Ir<sub>3</sub>AgCu<sub>4</sub> (Cm) ((001)-plane biaxial strain: -1%) was studied in GGA-PBEsol, where its volume equals 13.1 Å³ per atom. Within WC, Cs<sub>2</sub>LiYI<sub>6</sub> (Fm-3m) (+2% strain along the [110] axis, no transverse cell relaxation) is found to have a calculated smallest direct gap of 2.943 eV. MnFe<sub>2</sub>Ni<sub>8</sub> (C2/m) (+3.6% uniaxial strain parallel to [100]) was studied in TM, where its calculated band gap equals 0.00 eV. Within GGA-PBEsol, Ag<sub>4</sub>Ga<sub>5</sub>Al (P4/mmm) is found to have a formation energy of 0.00 eV per atom. Within LDA, rock-salt indium arsenide (Fm-3m) is found to have a volume of 22.1 Å³ per atom. Measurements on InAs (F-43m) find a volume of 27.79 Å³/atom (diffraction). Within r²SCAN, Sc<sub>5</sub>PSe<sub>4</sub> (I4/m) (-0.8% uniaxial strain parallel to [100]) is found to have a lattice constant c of 5.431 Å, a density of 4.714 g/cm³, a mean distance to the nearest neighbour of 2.621 Å, a shortest distance from Sc to its first shell of neighbours of 2.519 Å, a longest distance from Sc to its first shell of neighbours of 2.897 Å and a mean transverse strain of 0.170 %. ScHI<sub>2</sub> (R3m) (+4.5% [1-100]/[0001] shear strain) was studied in HSE06+BSE, where its binding energy of the lowest direct exciton equals 0.414 eV, its energy of the lowest bright exciton equals 2.865 eV and its refractive index at 589 nm with excitons equals 2.925. Within r²SCAN, hafnium(IV) nitride (Hf<sub>3</sub>N<sub>4</sub>) (Pnma) is found to have an elastic Debye temperature of 441.5 K. Within WC, AsNO (Cc) is found to have a calculated smallest direct gap of 3.298 eV. Within PET-MAD-S 1.6+D3(BJ) (machine-learned potential), C6H18Si2Po (C2/c) is found to have a formation energy of -0.20 eV per atom. LaSO (Cmce) ((010) biaxial strain, ε<sub>∥</sub> = -3.6%, ε<sub>⊥</sub> = 0) was studied in GGA-PBEsol (remark: doubtful), where its hole mass (harmonic mean over directions) equals 1.007 m_e. Co<sub>5</sub>Mo<sub>3</sub> (P4/mmm) was studied in r²SCAN, where its formation energy equals 0.16 eV per atom. Within PET-OMAD-S (machine-learned potential), La<sub>5</sub>Ag<sub>4</sub>Si (P4/mmm) is found to have a bulk modulus of 57 GPa. Within r2SCAN+rVV10, Sc2Y2GaN5 (R-3m) is found to have a volume of 12.2 Å³ per atom. Within SevenNet-l3i5 (machine-learned potential), Co<sub>3</sub>Pt<sub>3</sub>NiSn (Amm2) is found to have a bulk modulus of 206 GPa. Within GGA-PBEsol, α-lead dioxide (+1.6% strain along the [001] axis, no transverse cell relaxation) is found to have an energy relative to the unstrained cell of 1.634 meV/atom and a uniaxial stress, positive in tension of 2.825 GPa. Ta2Cu2C (R-3m) was studied in GGA-PBEsol, where its calculated band gap equals 0.00 eV. Within MACE-MPA-0 (machine-learned potential), Co<sub>6</sub>CuNi<sub>5</sub> (Immm) is found to have a lowest optical phonon at the zone centre (negative if imaginary) of 133.9 cm⁻¹. Within SCAN, CsAu<sub>2</sub>As (Cmcm) is found to have a calculated band gap of 0.87 eV. Within GGA-PBEsol, CuTiNS (R-3m) is found to have a formation energy of -0.96 eV per atom. YbMn<sub>2</sub>Ge<sub>2</sub> (I4/mmm) ((001)-plane biaxial strain: -1.6%) was studied in r²SCAN (remark: not the ground state; 4f moments left out), where its spin polarisation near the Fermi level equals -0.44 %, its largest spin moment on one atom equals 3.799 μB, its energy relative to the unstrained cell equals 4.344 meV/atom and its mean in-plane stress, positive in tension equals -2.194 GPa. In experiments on YbMn2Ge2 (I4/mmm), the ordered moment is 3.03 μB (for Mn, at 10 K, by neutron diffraction, on a powder). Y<sub>6</sub>WS<sub>12</sub> (R-3) ((0001)-plane biaxial strain: -1.6%) was studied in GGA-PBEsol, where its calculated band gap equals 0.50 eV. Sr<sub>2</sub>ZrHfO<sub>6</sub> (Fm-3m) was studied in GGA-PBEsol, where its formation energy equals -3.35 eV per atom. Within GGA-PBEsol, L12 PuPd<sub>3</sub> (Pm-3m) (remark: not the ground state; doubtful) is found to have a density of states within about 0.4 eV of the Fermi level of 2.151 states/eV per atom and a largest spin moment on one atom of 4.525 μB. Experimentally, it has an ordered moment of 0.8 μB (for Pu, neutron diffraction).